## zinc-blende aluminum monophosphide [F-43m, cubic], +1.5% uniaxial strain along [001]
DFT (PBEsol) results
remark: without LO-TO splitting
highest phonon wavenumber at q = 0 (without LO–TO splitting): 434 cm⁻¹
experiment: unstrained AlP (F-43m): zone-centre TO phonon 54.6 meV (300 K)

## rutile tin(IV) oxide [P4_2/mnm, tetragonal]
SevenNet-l3i5+D3(BJ) (machine-learned potential) results
remark: without LO-TO splitting
highest phonon wavenumber at q = 0 (without LO–TO splitting): 744 cm⁻¹
experiment: highest zone-centre phonon 779.5 cm⁻¹ (rutile, powder, 80 K, Raman spectroscopy)